## C7Ge3Si2 (Cm, #8), biaxial ε_∥ = +1.2%, (100) plane
PET-MAD-S 1.6 (machine-learned potential) results
mean atomic volume: 11.1 Å^3/atom

## spinel In2MnO4, biaxial ε_∥ = +0.75%, (001) plane
PBE results
remark: without LO-TO splitting
highest-frequency Γ mode without LO–TO splitting: 521 cm⁻¹

## intermetallic Ir3Al (Pm-3m, #221)
AM05 results
remark: without LO-TO splitting
highest-frequency Γ mode without LO–TO splitting: 275 cm⁻¹

## lanthanum hexaboride (Pm-3m, #221), -0.75% axial strain in the [001] direction
r2SCAN results
mean atomic volume: 10.2 Å^3/atom
observed: unstrained LaB6 (Pm-3m): volume = 10.26 Å³/atom (diffraction)

## ordered W0.5Mo0.5O3 (P21/m, #11)
PBE results
mean atomic volume: 14.5 Å^3/atom

## ordered Hf0.5Zr0.5O2 (Pmmn, #59), pressure: 3 GPa
PBE results
remark: doubtful
harmonic average of the effective mass of holes over crystal directions: 1.171 m0

## MgZn2Se3 (P3m1)
PBEsol results
ε(0): 9.3

## GaGeSbTe4 (I-4m2, #119)
LDA results
N(E) within ~0.2 eV of E_F: 0.486 states/eV per atom

## ordered Hf0.25Zr0.5Ti0.25O2 (P-42m, #111), biaxial ε_∥ = -0.75%, (001) plane
PET-OMat-S+D3(BJ) (machine-learned potential) results
mean atomic volume: 10.8 Å^3/atom

## lanthanum pyrosilicate (P21/m, #11)
r2SCAN results
remark: doubtful: two programs disagree under PBEsol
m_e*: 0.89 m0

## titanium zirconium sulfide TiZr2S6, two-dimensional crystal
HSE03 results
theoretical bandgap energy: 1.21 eV

## intermetallic Fe3Rh (Fm-3m, #225), at the lattice parameters of Fe3Al
PBE results
N(E) within ~0.2 eV of E_F: 0.649 states/eV per atom
average electron speed at the Fermi level: 2.856 10⁵ m/s
near-E_F spin polarization: 7.54 %
largest single-site spin moment (m_max): 2.734 Bohr magnetons